Ba$_{4}$OF$_{6}$ (P4$_{2}$/nmc) by r2SCAN -> κ$_{ph}$,a (300 K, r2SCAN BTE) 4.31 W m-1 K-1, lattice thermal conductivity along the b axis at room temperature (BTE, r2SCAN) 4.31 W m-1 K-1, lattice thermal conductivity along the c axis at room temperature (BTE, r2SCAN) 3.71 W m-1 K-1, Λ at κ$_{cum}$/κ$_{L}$ = 0.5 (r2SCAN phonon BTE, 300 K) 53.7 nm, r2SCAN-BTE orientationally averaged lattice thermal conductivity at room temperature in the isotopically pure limit 4.12 W m-1 K-1, 4ph share of heat-carrying phonon scattering at room temperature in r2SCAN 5.87 %
Sr3(BO3)2 (R-3c) by r2SCAN -> κ$_{ph}$,a (300 K, r2SCAN BTE) 1.31 W m-1 K-1, lattice thermal conductivity along the b axis at room temperature (BTE, r2SCAN) 1.31 W m-1 K-1, lattice thermal conductivity along the c axis at room temperature (BTE, r2SCAN) 1.27 W m-1 K-1, Λ at κ$_{cum}$/κ$_{L}$ = 0.5 (r2SCAN phonon BTE, 300 K) 1.8 nm, r2SCAN-BTE orientationally averaged lattice thermal conductivity at room temperature in the isotopically pure limit 1.40 W m-1 K-1, fractional four-phonon contribution to the inverse lifetime of heat-carrying phonons at room temperature from Boltzmann transport theory at the r2SCAN level 24.5 %
ordered GeSe$_{0.875}$S$_{0.125}$ (P$\bar{1}$) by r²SCAN+rVV10 -> κ$_{ph}$,a (300 K, r2SCAN BTE) 5.72 W m-1 K-1, lattice thermal conductivity along the b axis at room temperature (BTE, r2SCAN) 5.67 W m-1 K-1, lattice thermal conductivity along the c axis at room temperature (BTE, r2SCAN) 2.01 W m-1 K-1, Λ at κ$_{cum}$/κ$_{L}$ = 0.5 (r2SCAN phonon BTE, 300 K) 35.7 nm, r2SCAN-BTE orientationally averaged lattice thermal conductivity at room temperature in the isotopically pure limit 3.86 W m-1 K-1, fractional four-phonon contribution to the inverse lifetime of heat-carrying phonons at room temperature from Boltzmann transport theory at the r2SCAN level 9.0 %
holmium cadmium telluride Ho$_{2}$CdTe$_{4}$ (Fd$\bar{3}$m) by r2SCAN -> κ$_{ph}$,a (300 K, r2SCAN BTE) 2.33 W m-1 K-1, lattice thermal conductivity along the b axis at room temperature (BTE, r2SCAN) 2.33 W m-1 K-1, lattice thermal conductivity along the c axis at room temperature (BTE, r2SCAN) 2.33 W m-1 K-1, Λ at κ$_{cum}$/κ$_{L}$ = 0.5 (r2SCAN phonon BTE, 300 K) 108.9 nm, r2SCAN-BTE orientationally averaged lattice thermal conductivity at room temperature in the isotopically pure limit 2.34 W m-1 K-1, fractional four-phonon contribution to the inverse lifetime of heat-carrying phonons at room temperature from Boltzmann transport theory at the r2SCAN level 12.5 %
HgGa$_{4}$Sb$_{4}$Te (R3m) by r2SCAN -> κ$_{ph}$,a (300 K, r2SCAN BTE) 4.56 W m-1 K-1, lattice thermal conductivity along the b axis at room temperature (BTE, r2SCAN) 4.56 W m-1 K-1, lattice thermal conductivity along the c axis at room temperature (BTE, r2SCAN) 1.14 W m-1 K-1, Λ at κ$_{cum}$/κ$_{L}$ = 0.5 (r2SCAN phonon BTE, 300 K) 27.1 nm, r2SCAN-BTE orientationally averaged lattice thermal conductivity at room temperature in the isotopically pure limit 3.47 W m-1 K-1, fractional four-phonon contribution to the inverse lifetime of heat-carrying phonons at room temperature from Boltzmann transport theory at the r2SCAN level 21.2 %
KSb$_{2}$Se$_{4}$ (P$\bar{1}$) by r²SCAN+rVV10 -> κ$_{ph}$,a (300 K, r2SCAN BTE) 0.53 W m-1 K-1, lattice thermal conductivity along the b axis at room temperature (BTE, r2SCAN) 0.83 W m-1 K-1, lattice thermal conductivity along the c axis at room temperature (BTE, r2SCAN) 0.55 W m-1 K-1, Λ at κ$_{cum}$/κ$_{L}$ = 0.5 (r2SCAN phonon BTE, 300 K) 9.7 nm, r2SCAN-BTE orientationally averaged lattice thermal conductivity at room temperature in the isotopically pure limit 0.63 W m-1 K-1, fractional four-phonon contribution to the inverse lifetime of heat-carrying phonons at room temperature from Boltzmann transport theory at the r2SCAN level 11.1 %
molybdenum(IV) telluride (R3m) by r²SCAN+rVV10 -> κ$_{ph}$,a (300 K, r2SCAN BTE) 25.87 W m-1 K-1, lattice thermal conductivity along the b axis at room temperature (BTE, r2SCAN) 25.87 W m-1 K-1, lattice thermal conductivity along the c axis at room temperature (BTE, r2SCAN) 2.09 W m-1 K-1, Λ at κ$_{cum}$/κ$_{L}$ = 0.5 (r2SCAN phonon BTE, 300 K) 92.9 nm, r2SCAN-BTE orientationally averaged lattice thermal conductivity at room temperature in the isotopically pure limit 19.14 W m-1 K-1, fractional four-phonon contribution to the inverse lifetime of heat-carrying phonons at room temperature from Boltzmann transport theory at the r2SCAN level 2.8 %; vs observed: MoTe2 (P63/mmc): thermal conductivity 19 W/(m K) (single crystal, in the basal plane, 300 K, beam-offset TDTR), thermal conductivity 2.5 W/(m K) (single crystal, along c, 300 K, TDTR)
diamond cubic Si (Fd-3m) by r2SCAN -> κ$_{ph}$,a (300 K, r2SCAN BTE) 159.73 W m-1 K-1, lattice thermal conductivity along the b axis at room temperature (BTE, r2SCAN) 159.73 W m-1 K-1, lattice thermal conductivity along the c axis at room temperature (BTE, r2SCAN) 159.73 W m-1 K-1, Λ at κ$_{cum}$/κ$_{L}$ = 0.5 (r2SCAN phonon BTE, 300 K) 446.2 nm, r2SCAN-BTE orientationally averaged lattice thermal conductivity at room temperature in the isotopically pure limit 169.50 W m-1 K-1, fractional four-phonon contribution to the inverse lifetime of heat-carrying phonons at room temperature from Boltzmann transport theory at the r2SCAN level 7.1 %; vs observed: thermal conductivity 157 W/(m K) (intrinsic, pure), thermal conductivity 1.45 W/(cm K) (diamond, 300 K)
strontium zinc oxide SrZn$_{2}$O$_{3}$ (Immm) by r2SCAN -> κ$_{ph}$,a (300 K, r2SCAN BTE) 4.51 W m-1 K-1, lattice thermal conductivity along the b axis at room temperature (BTE, r2SCAN) 5.00 W m-1 K-1, lattice thermal conductivity along the c axis at room temperature (BTE, r2SCAN) 4.13 W m-1 K-1, Λ at κ$_{cum}$/κ$_{L}$ = 0.5 (r2SCAN phonon BTE, 300 K) 15.2 nm, r2SCAN-BTE orientationally averaged lattice thermal conductivity at room temperature in the isotopically pure limit 4.57 W m-1 K-1, fractional four-phonon contribution to the inverse lifetime of heat-carrying phonons at room temperature from Boltzmann transport theory at the r2SCAN level 10.5 %
Sr$_{6}$YGa(BO$_{3}$)$_{6}$ (R$\bar{3}$) by r2SCAN -> κ$_{ph}$,a (300 K, r2SCAN BTE) 2.10 W m-1 K-1, lattice thermal conductivity along the b axis at room temperature (BTE, r2SCAN) 2.10 W m-1 K-1, lattice thermal conductivity along the c axis at room temperature (BTE, r2SCAN) 2.36 W m-1 K-1, Λ at κ$_{cum}$/κ$_{L}$ = 0.5 (r2SCAN phonon BTE, 300 K) 22.7 nm, r2SCAN-BTE orientationally averaged lattice thermal conductivity at room temperature in the isotopically pure limit 2.20 W m-1 K-1, fractional four-phonon contribution to the inverse lifetime of heat-carrying phonons at room temperature from Boltzmann transport theory at the r2SCAN level 8.5 %
2H-carborundum (P6$_{3}$mc) by r2SCAN -> κ$_{ph}$,a (300 K, r2SCAN BTE) 501.83 W m-1 K-1, lattice thermal conductivity along the b axis at room temperature (BTE, r2SCAN) 501.83 W m-1 K-1, lattice thermal conductivity along the c axis at room temperature (BTE, r2SCAN) 428.99 W m-1 K-1, Λ at κ$_{cum}$/κ$_{L}$ = 0.5 (r2SCAN phonon BTE, 300 K) 955.6 nm, r2SCAN-BTE orientationally averaged lattice thermal conductivity at room temperature in the isotopically pure limit 538.01 W m-1 K-1, fractional four-phonon contribution to the inverse lifetime of heat-carrying phonons at room temperature from Boltzmann transport theory at the r2SCAN level 1.2 %; vs observed: SiC (4H, P63mc): thermal conductivity 345 W/(m K) (single crystal, along c, 300 K, semi-insulating); SiC (hexagonal α, P63mc): thermal conductivity 490 W/(m K) (single crystal, in the basal plane, 298 K)
cation-ordered orthorhombic zinc titanium nitride by r2SCAN -> κ$_{ph}$,a (300 K, r2SCAN BTE) 24.64 W m-1 K-1, lattice thermal conductivity along the b axis at room temperature (BTE, r2SCAN) 24.95 W m-1 K-1, lattice thermal conductivity along the c axis at room temperature (BTE, r2SCAN) 24.70 W m-1 K-1, Λ at κ$_{cum}$/κ$_{L}$ = 0.5 (r2SCAN phonon BTE, 300 K) 182.1 nm, r2SCAN-BTE orientationally averaged lattice thermal conductivity at room temperature in the isotopically pure limit 25.53 W m-1 K-1, fractional four-phonon contribution to the inverse lifetime of heat-carrying phonons at room temperature from Boltzmann transport theory at the r2SCAN level 4.3 %
stannite-type Cu$_{2}$ZnSiTe$_{4}$ by r2SCAN -> κ$_{ph}$,a (300 K, r2SCAN BTE) 9.20 W m-1 K-1, lattice thermal conductivity along the b axis at room temperature (BTE, r2SCAN) 9.20 W m-1 K-1, lattice thermal conductivity along the c axis at room temperature (BTE, r2SCAN) 7.30 W m-1 K-1, Λ at κ$_{cum}$/κ$_{L}$ = 0.5 (r2SCAN phonon BTE, 300 K) 141.3 nm, r2SCAN-BTE orientationally averaged lattice thermal conductivity at room temperature in the isotopically pure limit 8.79 W m-1 K-1, fractional four-phonon contribution to the inverse lifetime of heat-carrying phonons at room temperature from Boltzmann transport theory at the r2SCAN level 15.8 %
BeGeAsP (Cc) by r2SCAN -> κ$_{ph}$,a (300 K, r2SCAN BTE) 47.15 W m-1 K-1, lattice thermal conductivity along the b axis at room temperature (BTE, r2SCAN) 46.98 W m-1 K-1, lattice thermal conductivity along the c axis at room temperature (BTE, r2SCAN) 50.59 W m-1 K-1, Λ at κ$_{cum}$/κ$_{L}$ = 0.5 (r2SCAN phonon BTE, 300 K) 425.4 nm, r2SCAN-BTE orientationally averaged lattice thermal conductivity at room temperature in the isotopically pure limit 52.14 W m-1 K-1, fractional four-phonon contribution to the inverse lifetime of heat-carrying phonons at room temperature from Boltzmann transport theory at the r2SCAN level 5.1 %
osmium germanide OsGe (P2$_{1}$3) by r2SCAN -> κ$_{ph}$,a (300 K, r2SCAN BTE) 9.07 W m-1 K-1, lattice thermal conductivity along the b axis at room temperature (BTE, r2SCAN) 9.07 W m-1 K-1, lattice thermal conductivity along the c axis at room temperature (BTE, r2SCAN) 9.07 W m-1 K-1, Λ at κ$_{cum}$/κ$_{L}$ = 0.5 (r2SCAN phonon BTE, 300 K) 43.8 nm, r2SCAN-BTE orientationally averaged lattice thermal conductivity at room temperature in the isotopically pure limit 9.22 W m-1 K-1, fractional four-phonon contribution to the inverse lifetime of heat-carrying phonons at room temperature from Boltzmann transport theory at the r2SCAN level 5.0 %
CdAl$_{4}$Sb$_{4}$S (R3m) by r2SCAN -> κ$_{ph}$,a (300 K, r2SCAN BTE) 14.77 W m-1 K-1, lattice thermal conductivity along the b axis at room temperature (BTE, r2SCAN) 14.77 W m-1 K-1, lattice thermal conductivity along the c axis at room temperature (BTE, r2SCAN) 7.54 W m-1 K-1, Λ at κ$_{cum}$/κ$_{L}$ = 0.5 (r2SCAN phonon BTE, 300 K) 87.9 nm, r2SCAN-BTE orientationally averaged lattice thermal conductivity at room temperature in the isotopically pure limit 12.65 W m-1 K-1, fractional four-phonon contribution to the inverse lifetime of heat-carrying phonons at room temperature from Boltzmann transport theory at the r2SCAN level 20.7 %